Calculated properties

MS2 run on indium monoiodide (InI) in Cmcm, #63 finished: volume = 36 Å³ per atom [lab value: volume = 37.20 Å³/atom (diffraction)]
OFR2 run on half-Heusler HfPdSn finished: lattice constant a = 6.286 Å [lab value: a = 6.299 Å (diffraction)]
B3LYP run on defect chalcopyrite mercury selenogallate, lattice parameters and atomic positions from r2SCAN+rVV10 finished: theoretical least direct gap = 2.14 eV [lab value: smallest direct gap = 1.95 eV (thiogallate, 300 K, optical)]
r²SCAN+rVV10 run on K₃GdF₆ in P2₁/c, #14 finished: lattice constant a = 6.287 Å, lattice constant b = 6.586 Å, lattice constant c = 10.712 Å, cell angle β = 123.81 degrees [lab value: a = 6.376, b = 6.592 Å (single crystal, single-crystal X-ray diffraction, on the paper's own axes)]
r²SCAN+rVV10 run on AlB2-type yttrium diboride finished: formation energy = -0.7 eV per atom
PBE0 run on Ba3NiTa2O9 in P-3m1 finished: theoretical least direct gap = 5.91 eV
PBE+U run on cubic potassium trifluoromanganate (remark: in its own antiferromagnetic order) finished: net magnetic moment = 0.0 μB per atom
r²SCAN+rVV10 run on YbCd6 in I23 finished: volume = 22 Å³ per atom [lab value: volume = 22.76 Å³/atom (diffraction)]
BEEF-vdW run on CdI2-type germanium(II) iodide in P3̄m1, #164 finished: formation energy = -0.4 eV per atom [lab value: formation enthalpy = -88.002 kJ/mol (298 K)]
B3LYP run on OsO4 in C2/c (remark: it relaxed far from the starting structure) finished: formation energy = -1.0 eV per atom [lab value: formation enthalpy = -394.1 kJ/mol (yellow, 298 K)]
DFT (r2SCAN) run on zero-dimensional perovskite Cs4PbBr6 in R-3c finished: formation energy = -1.8 eV per atom
DFT (r2SCAN) run on YAu3 in Pmmn finished: formation energy = -0.8 eV per atom
LAK run on olivine Tm₂ZnS₄ finished: volume = 24 Å³ per atom [lab value: volume = 23.21 Å³/atom (diffraction)]
hybrid DFT (HSE06) run on LiMnPO4 in Pnma finished: theoretical least direct gap = 5.54 eV
revPBE run on indium monobromide (InBr) in Cmcm, #63 (remark: it relaxed far from the starting structure) finished: formation energy = -0.7 eV per atom [lab value: formation enthalpy = -175.3 kJ/mol (298 K)]
r²SCAN+D3 run on beta-gallium monosulfide finished: theoretical least direct gap = 2.27 eV [lab value: smallest direct gap = 2.92 eV (modulated reflectance at room temperature)]